{"compound": "Zr4N4TeSe", "space_group": "C2/m, No. 12", "method": "PBEsol", "calculated bandgap energy [eV]": 0.0}
{"compound": "ScAsTe(010) slab", "space_group": "Pnma, No. 62", "system": "thickness t = 9.7 Å", "method": "HSE06", "calculated bandgap energy [eV]": 0.0}
{"compound": "BiNiO4(110) slab", "space_group": "I41md, No. 109", "system": "thickness t = 4.7 Å", "method": "HSE06", "calculated bandgap energy [eV]": 1.8}
{"compound": "gadolinium diboride", "system": "(11-20)-oriented slab, roughly 8 Å in thickness, outermost Gd sites occupied by Y", "method": "r²SCAN", "calculated bandgap energy [eV]": 0.0}
{"compound": "RhLiSe2(10-10) slab", "space_group": "P-3m1, No. 164", "system": "thickness t = 6.5 Å", "method": "N12", "calculated bandgap energy [eV]": 0.0}
{"compound": "Ti2UO6", "space_group": "C2/m, No. 12", "method": "r²SCAN", "remark": "doubtful: so small a gap may close between the k-points", "calculated bandgap energy [eV]": 0.0}
{"compound": "Cu4Ag2Ni(100) slab", "space_group": "I4mm, No. 107", "system": "thickness t = 5.5 Å", "method": "PBEsol", "calculated bandgap energy [eV]": 0.0}
{"compound": "barium chromate(VI)", "space_group": "Cmcm, No. 63", "system": "(100) face, thickness t = 7.7 Å", "method": "HSE06", "calculated bandgap energy [eV]": 4.4, "experiment": "bulk BaCrO4 (Pnma): band gap 2.63 eV (powder, UV-visible diffuse reflectance)"}
{"compound": "Mg6ZnIn2", "space_group": "P-62m", "system": "(10-10) surface, 14.0 Å film", "method": "HSE06", "calculated bandgap energy [eV]": 0.0}
{"compound": "GaRb4I5(110) slab", "space_group": "I4, No. 79", "system": "thickness t = 15.9 Å", "method": "PBEsol", "calculated bandgap energy [eV]": 3.0}
{"compound": "Sn5SSe4", "space_group": "I4/mmm, No. 139", "method": "HSE06", "remark": "doubtful: the gap is so narrow that the bands may be crossed or inverted", "calculated bandgap energy [eV]": 0.0}
{"compound": "InCs2Br5", "space_group": "I4mm, No. 107", "method": "PBE0", "calculated bandgap energy [eV]": 4.6}
{"compound": "Mn2TaB4(010) slab", "space_group": "Immm, No. 71", "system": "thickness t = 7.8 Å", "method": "r²SCAN", "calculated bandgap energy [eV]": 0.0}
{"compound": "WRu5Al4", "space_group": "P4/mmm", "system": "(101) surface, 11.7 Å film", "method": "HSE06", "calculated bandgap energy [eV]": 0.0}
{"compound": "Ag4HfMg5(110) slab", "space_group": "P4/mmm, No. 123", "system": "thickness t = 4.5 Å", "method": "r²SCAN", "calculated bandgap energy [eV]": 0.0}
{"compound": "Cu5CoY6(001) slab", "space_group": "Immm, No. 71", "system": "thickness t = 21.6 Å", "method": "HSE06", "calculated bandgap energy [eV]": 0.0}
{"compound": "L12 Ni3Ge(111) slab", "system": "thickness t = 8.1 Å", "method": "LDA", "calculated bandgap energy [eV]": 0.0}
{"compound": "RhBr3", "space_group": "C2/m", "system": "sheet, 4 layers", "method": "HISS", "calculated bandgap energy [eV]": 3.4}
{"compound": "Hf2S3Se", "space_group": "Pm, No. 6", "system": "ultrathin sheet, 2-layer", "method": "HSE06+D3", "calculated bandgap energy [eV]": 1.6}
{"compound": "RhLaAsF(100) slab", "space_group": "P4/nmm, No. 129", "system": "thickness t = 12.0 Å", "method": "HISS", "calculated bandgap energy [eV]": 0.0}
{"compound": "SnSc5ZrMg", "space_group": "Amm2, No. 38", "method": "LDA", "calculated bandgap energy [eV]": 0.0}
{"compound": "YTi6Sn4", "space_group": "R-3m", "system": "(10-11) surface, 14.5 Å film", "method": "HSE03", "calculated bandgap energy [eV]": 0.0}
{"compound": "Ga3Co2RhZr3(10-10) slab", "space_group": "P-62m, No. 189", "system": "thickness t = 6.0 Å", "method": "PBEsol", "calculated bandgap energy [eV]": 0.0}
{"compound": "YbCsS2(11-20) slab", "space_group": "R-3m, No. 166", "system": "thickness t = 7.9 Å", "method": "HSE06", "remark": "doubtful: two programs disagree under PBEsol; 4f levels left out", "calculated bandgap energy [eV]": 3.4}